With rev-vdW-DF2, we obtain for alpha-manganese arsenide [P63/mmc] a magnetic moment of 1.4 μB per atom. As measured, it has a saturation moment per atom of 1.725 μB (hexagonal NiAs-type, 4.2 K). Calculations on skutterudite cobalt triantimonide with r2SCAN+D4 yield a bulk modulus of 95 GPa. In experiments on it, the bulk modulus is 90 GPa (skutterudite, 298 K, 99% dense). With PBEsol with Hubbard-I f levels, we obtain for samarium scandate [Pnma] (r²SCAN-relaxed geometry) a computed band gap of 4.3 eV. In experiments on SmScO3 (Pnma), the band gap is 5.55 eV (film, ellipsometry). Calculations on double perovskite barium magnesium tungstate [Fm-3m] (r²SCAN-relaxed geometry) with r2SCANh yield a computed band gap of 4.1 eV. Calculations on bixbyite indium oxide with PBE0 yield an electronic permittivity of 4.01. When it is measured, the electronic permittivity is 4.5. Calculations on scandium aluminate perovskite [Pnma] with optB88-vdW yield a volume of 9 Å³ per atom. In experiments on it, the volume is 9.30 Å³/atom (293 K, diffraction). With vdW-DF2, we obtain for α-nickel(II) sulfide a lattice constant a of 3.589 Å and a lattice constant c of 5.541 Å. When NiS (P63/mmc) is measured, a = 3.439, c = 5.348 Å (NiAs type, form stable above 485 C). With vdW-DF3-opt2, we obtain for GdAgGe [P-62m] a volume of 21 Å³ per atom. When GdAgGe (P-62m) is measured, the volume is 20.92 Å³/atom (diffraction). Calculations on C15 NdIr2 with r2SCANh yield a formation energy of -0.8 eV per atom. In the lab, it shows a formation enthalpy of -203 kJ/mol (give or take 0.016, by direct synthesis calorimetry). With RPBE, we obtain for Mg2Si [Fm-3m] a lattice constant a of 6.419 Å. As measured, it has a = 6.338 Å (cubic). Calculations on α-calcium with LDA yield a longitudinal speed of sound of 4.04 km/s, a transverse speed of sound of 2.00 km/s and a Debye temperature of 194 K. As measured, it has a longitudinal speed of sound of 4180 m/s, or 4.18 km/s (α (Cu type, fcc)), a transverse speed of sound of 2.49 km/s and a Debye temperature of 226 K (calorimetric, fitted to heat capacity curve). Calculations on hcp magnesium [P63/mmc] with PBEsol yield an elastic constant C33 of 67.9 GPa, an elastic constant C44 of 18.8 GPa and an elastic constant C66 of 17.5 GPa. Experimentally, it has a C33 of 61.5 GPa (single crystal), a C44 of 16.4 GPa (experimental value quoted from the AIP Handbook) and a C66 of 16.8 GPa ((C11-C12)/2 from experimental constants quoted from the AIP Handbook). With revPBE, we obtain for Rb2CuVS4 [Fddd] a formation energy of -1.0 eV per atom. With RPBE, we obtain for β-MnS [F-43m] a volume of 22 Å³ per atom. Experiment gives MnS (F-43m) a volume of 21.95 Å³/atom (diffraction). With r2SCAN+D3, we obtain for copper hydride [P63mc] a volume of 8 Å³ per atom. In experiments on it, the volume is 8.36 Å³/atom (diffraction). Calculations on Be2SiO4 [R-3] with r2SCAN+D3 yield a computed band gap of 6.8 eV. Experiment gives it a band gap of 8.5 eV (single crystal, 300 K, estimate from VUV reflection and luminescence excitation spectra). Calculations on C14 CaMg2 with BEEF-vdW, with its ensemble's spread yield a formation energy of -0.1 eV per atom. When it is measured, the formation enthalpy is -39.4 kJ/mol (Laves phase, 298 K, acid solution calorimetry). Calculations on Na3Li(SO4)2·6H2O [R3c] with LDA yield an isotropic shear modulus of 18.2 GPa, an isotropic Young's modulus of 47.7 GPa, an isotropic Poisson's ratio of 0.310, an elastic constant C11 of 69.0 GPa, an elastic constant C12 of 30.3 GPa and an elastic constant C13 of 27.5 GPa. With BEEF-vdW, we obtain for Sr2SnSe5 [P21212] a computed least direct gap of 0.98 eV. Calculations on CaC2-type strontium carbide with r2SCAN0 yield a lattice constant a of 4.096 Å and a lattice constant c of 6.792 Å. Measurements on it find a = 4.12, c = 6.69 Å (C11). With revPBE+D3, we obtain for perovskite terbium scandate a formation energy of -3.6 eV per atom. Calculations on chalcopyrite LiGaTe2 [I-42d] (on the r2SCAN+rVV10 structure) with PBE0 yield a computed least direct gap of 3.27 eV. Measurements on it find a band gap of 2.31 eV (chalcopyrite). With AM05, we obtain for cesium silver bismuth bromide [Fm-3m] an elastic constant C33 of 34.9 GPa, an elastic constant C44 of 7.1 GPa and an elastic constant C66 of 7.1 GPa. In the lab, it shows a C44 of 10.1 GPa (single crystal, 293 K, Brillouin light scattering). Calculations on fergusonite lanthanum niobate [C2/c] with HSEsol yield a static dielectric constant of 22. Measurements on it find a static permittivity of 19.3 (powder, microwave dielectric measurement).